Compound, Symmetry, System, Functional, Mean atomic volume [Å^3/atom], lab value
WRe2B, Pnma, no spin, DFT (r2SCAN), 12.6, -
PbF2, "P63/mmc, hexagonal", -, DFT (PBE), 15.8, PbF2 (Fm-3m): volume = 17.46 Å³/atom (diffraction)
MgTiOsPt, "F-43m, cubic", -, DFT (PBE), 15.2, -
CsScSnSe3, "Cmcm, orthorhombic", -, r2SCAN+rVV10, 33.8, -
WB, I41/amd, -, DFT (r2SCAN), 14.6, -
CoFeMoO6, "P-421m, tetragonal", -, r2SCAN+rVV10, 9.9, -
CuGaCl4, "P-42c, tetragonal", -, DFT (PBE), 27.3, "volume = 24.90 Å³/atom (288 K, diffraction)"
NaMn2P2, P-3m1, -, DFT (r2SCAN), 19.2, -
Rh5Sn3, P63/mcm, -, DFT (PBE), 18.0, -
NaCrPO4, "C2/c, monoclinic", -, r2SCAN+U+rVV10, 11.5, -
LiBF4, "I41/amd, tetragonal", -, DFT (r2SCAN), 9.5, "LiBF4 (P3121): volume = 12.67 Å³/atom (200 K, diffraction)"
ZrSnS3, "Pnma, orthorhombic", -, r2SCAN+rVV10, 24.0, "volume = 23.63 Å³/atom (295 K, diffraction)"
MnCrO3, "Pna21, orthorhombic", -, r2SCAN+U, 9.7, -
ordered CsHg0.5Zn0.5Cl3, "Fm-3m, cubic", -, r2SCAN+rVV10, 26.9, -
TiMnCo2Sb2, I-42d, -, DFT (PBE), 16.9, -
MnFeB, "Fmmm, orthorhombic", -, DFT (r2SCAN), 9.3, -
S3O4Cl6, "C2, monoclinic", -, r2SCAN+D4, 22.7, -
ordered Cs0.25Li0.75I0.25Cl0.75, "P-62c, hexagonal", -, DFT (PBE), 34.6, -
Na2Al2O(BO3)2, "P-31c, trigonal", -, DFT (r2SCAN), 11.8, volume = 11.78 Å³/atom (diffraction)
Ni2V2O7, C2/m, -, r2SCAN+U, 11.8, Ni2V2O7 (P21/c): volume = 11.33 Å³/atom (diffraction)
CsLa2Ni2Se2, R-3m, -, r2SCAN+rVV10, 27.7, -
Zr4RhCu, I422, -, DFT (r2SCAN), 19.3, -
KSmSe4, "P4/nbm, tetragonal", -, DFT (PBE), 28.3, -
FeAu3F6, "P-31m, trigonal", -, r2SCAN+U, 15.8, -